DFT results

| crystal | space group | system | method | remark | result | lab value |
|---|---|---|---|---|---|---|
| zircon-type lutetium orthovanadate | - | - | MS-PBEl | - | volume 13.1 A^3/atom | volume 12.80 Å³/atom (298 K, diffraction) |
| trigonal BaInAlF6 | No. 149 | - | r2SCAN | - | volume 18.3 A^3/atom | - |
| Ta2VSnSe8 | P3m1 | -3% uniaxial strain along [11-20] | LDA | - | calculated band gap 0.00 eV | - |
| Ga4NP3 | P3m1 | at 6 GPa | HSE06 | - | calculated band gap 0.17 eV | - |
| C7H8P4Te | P21 | - | rVV10 | without LO-TO splitting | highest optical phonon frequency at Γ 3055 cm-1 | - |
| hexagonal ordered Ga0.5Al0.5Se | No. 187 | - | r²SCAN+rVV10 | - | volume 24.8 A^3/atom | - |
| rhombohedral ordered Hg0.25Zn0.75S0.5Se0.5 | No. 160 | - | MACE-MPA-0 (machine-learned potential) | without LO-TO splitting | highest optical phonon frequency at Γ 302 cm-1 | - |
| orthorhombic ordered InP0.4Sb0.6 | No. 44 | - | r²SCAN+D4 | doubtful: the gap is so narrow that the bands may be crossed or inverted | calculated E_g^dir 0.041 eV | - |
| tetragonal CsLi2Cl3 | No. 115 | keeping the CsLi2Br3 lattice | HSE06 | - | calculated band gap 6.11 eV | - |
| monoclinic Fr3CuAg2Bi2 | No. 12 | keeping the Fr3CuAg2Sb2 lattice | HSE06 | - | calculated band gap 1.33 eV | - |
| Pd3PtNi6 | Cm | Cm order with 41% unlike pairs | HSE06 | doubtful: it includes the strain energy of another functional's geometry | E − E(Pm order, 54% unlike pairs) -10.90 meV atom⁻¹ | - |
| Ga2SeS | R3m | - | rev-vdW-DF2 | - | enthalpy of formation -0.64 eV per atom | - |
| monoclinic C8H18N2S4 | No. 12 | - | optB88-vdW | - | electron band mass 1.68 m0 | - |
| Hg3Zn2Se2Te3 | Imm2 | - | PET-OMat-S (machine-learned potential) | - | incompressibility 41 GPa | - |
| triclinic ordered NaAl0.5Ga0.5S0.5Se1.5 | No. 1 | - | HSE06 | - | calculated E_g^dir 3.484 eV; directionally averaged hole effective mass (harmonic mean) 0.630 m0 | - |
| rhombohedral LiAuF2 | No. 166 | - | G0W0+BSE | - | binding energy of the lowest Q = 0 exciton 0.815 eV; first bright exciton energy E_X 3.514 eV; index of refraction at 589 nm (excitons included) 2.563 | - |